DFT results

compound; space group; case; experiment; method; computed band gap [eV]
LiNbCoAl4; P4/mmm, No. 123; no spin; -; DFT-r2SCAN; 0.0
Co2S7; P21/m, No. 11; -; -; DFT-HSE06; 1.4
beta-NaAlO2; -; -; -; DD-r²SCANH; 8.1
MgTiN2; R-3m, No. 166; -; -; DFT-HSE06; 1.3
CoZrBr6; P21, No. 4; -; -; r²SCAN+U; 2.8
CaGe2Cl4; P-3m1, No. 164; -; -; HSEsol; 1.1
LuOCl; P4/nmm; -; -; DFT-HSE06; 6.5
Ba2HgAs2; Ibam, No. 72; -; -; DFT-HSE06; 0.8
2H-MoTe2; P63/mmc, No. 194; -; band gap 0.88 eV (2H, 300 K, infrared measurement at ambient conditions); DFT-HSE06; 1.2
TlNbSe3; Cmc21; -; -; DFT-r2SCAN; 0.0
CaY2HfO6; Cmm2; -; -; DFT-HSE06; 3.0
Hg2CdF6; P-62m; -; -; DFT-HSE06; 3.2
Be3As2; I41/acd, No. 142; -; -; DFT-HSE06; 1.2
La3AcN2Te3; Cm, No. 8; -; -; r²SCANh; 1.2
HS2O3Cl3; P1, No. 1; -; -; r²SCAN+rVV10; 2.8
ZrIrP; P-62m, No. 189; -; -; DFT-r2SCAN; 0.0
KAuTe; P63/mmc, No. 194; -; -; HSEsol; 0.0
Mg(IO3)2; P21; -; -; PBE0; 5.9
Na2C2; Immm; -; -; GW (G0W0 from r²SCAN); 6.2
TiFe4Si3; Im-3m, No. 229; -; -; DFT-r2SCAN; 0.8
TlFe(SeO4)2; P-3m1, No. 164; -; -; DFT-r2SCAN; 1.9
YScS2; R-3m, No. 166; -; -; DFT-r2SCAN; 0.0
SrAg2; P6/mmm, No. 191; -; -; DFT-r2SCAN; 0.0
LiCdF3; R3c, No. 161; -; -; DFT-r2SCAN; 4.5